DFT results

Within DFT-r2SCAN, orthorhombic Sr3Pt2Al9 (space group Immm) is found to have a mean atomic volume of 21.1 Å3/atom.
Within r²SCAN+rVV10, rhombohedral Li2TlScI6 (space group R3) is found to have a mean atomic volume of 35.1 Å3/atom.
Within DFT-r2SCAN, tetragonal Sc3RhGa12 (space group P4/mmm) is found to have a mean atomic volume of 16.4 Å3/atom.
Within DFT-r2SCAN, rhombohedral NbCo3 (space group R-3m) is found to have a mean atomic volume of 11.9 Å3/atom.
Within DFT-r2SCAN, EuRhIrSi2 (space group I-4m2) is found to have a mean atomic volume of 17.1 Å3/atom.
triclinic Ag3Mn(IO3)6 (space group P-1) was studied in DFT-r2SCAN, where its mean atomic volume equals 14.9 Å3/atom. Measurements on Ag3Mn(IO3)6 (P-1) find a volume of 14.88 Å³/atom (293 K, diffraction).
orthorhombic ScTaRu2 (space group Pmma) was studied in DFT-r2SCAN, where its mean atomic volume equals 16.0 Å3/atom.
rhombohedral BaNi4Sb2 (space group R-3m) was studied in DFT-r2SCAN, where its mean atomic volume equals 18.9 Å3/atom.
Tl4TiS4 (space group P21/c) was studied in r²SCAN+rVV10, where its mean atomic volume equals 27.8 Å3/atom.
rhombohedral Co3Zn2Ga2 (space group R-3m) was studied in DFT-r2SCAN, where its mean atomic volume equals 12.9 Å3/atom.
orthorhombic Ag2GaAl6 (space group Immm) was studied in DFT-r2SCAN, where its mean atomic volume equals 16.6 Å3/atom.
Rh6CuGa5 (space group Cmmm) was studied in DFT-r2SCAN, where its mean atomic volume equals 13.3 Å3/atom.
monoclinic Tl2Cd3Br8 (space group C2/m) was studied in r²SCAN+rVV10, where its mean atomic volume equals 33.3 Å3/atom.
tetragonal MgZr3 (space group P4/mmm) was studied in DFT-r2SCAN, where its mean atomic volume equals 23.2 Å3/atom.
monoclinic Cs5KI6 (space group C2/m) was studied in r²SCAN+rVV10, where its mean atomic volume equals 54.1 Å3/atom.
Cr2MnRuN (space group Amm2) was studied in DFT-r2SCAN, where its mean atomic volume equals 11.8 Å3/atom.
rhombohedral Rb4Y3PuTe8 (space group R-3m) was studied in r²SCAN+rVV10, where its mean atomic volume equals 37.2 Å3/atom.
orthorhombic Y2Pt4Al5 (space group Fmmm) was studied in DFT-r2SCAN, where its mean atomic volume equals 18.2 Å3/atom.
Within DFT-r2SCAN, orthorhombic BaCaZr2O6 (space group Imm2) is found to have a mean atomic volume of 14.0 Å3/atom.
Within r²SCAN+rVV10, triclinic C12H34B12N4 (space group P-1) is found to have a mean atomic volume of 8.2 Å3/atom.
Within r²SCAN+U, trigonal NaCeVF6 (space group P-31c) is found to have a mean atomic volume of 14.6 Å3/atom.
orthorhombic RbY2AgS4 (space group Cmcm) was studied in r²SCAN+rVV10, where its mean atomic volume equals 24.3 Å3/atom.
tetragonal Sr2AlHO3 (space group I4mm) was studied in DFT-r2SCAN, where its mean atomic volume equals 12.9 Å3/atom.
Within DFT-r2SCAN, tetragonal La2Pt4AlSi3 (space group P-4m2) is found to have a mean atomic volume of 18.5 Å3/atom.
KCu7CdO2(SeO3)2Cl9 (space group C2/m) was studied in DFT-r2SCAN, where its mean atomic volume equals 18.6 Å3/atom. In the lab, KCu7CdO2(SeO3)2Cl9 (P63/mmc) shows a volume of 18.51 Å³/atom (diffraction).
Within DFT-r2SCAN, orthorhombic FeNi2Cu (space group Pmmm) is found to have a mean atomic volume of 11.1 Å3/atom.
monoclinic ScCu3Ge2 (space group C2/m) was studied in DFT-r2SCAN, where its mean atomic volume equals 14.7 Å3/atom.
rhombohedral Pm5Sm3N8 (space group R-3m) was studied in DFT-r2SCAN, where its mean atomic volume equals 16.4 Å3/atom.
Within DFT-r2SCAN, orthorhombic TlPdPu2S4 (space group Cmcm) is found to have a mean atomic volume of 24.1 Å3/atom.
monoclinic Cs2GaAcI6 (space group C2/m) was studied in r²SCAN+rVV10, where its mean atomic volume equals 49.2 Å3/atom.
Within DFT-r2SCAN, tetragonal LaCoCuP2 (space group I-4m2) is found to have a mean atomic volume of 16.7 Å3/atom.
Within DFT-r2SCAN, orthorhombic Zr4NiCu (space group Cmmm) is found to have a mean atomic volume of 18.9 Å3/atom.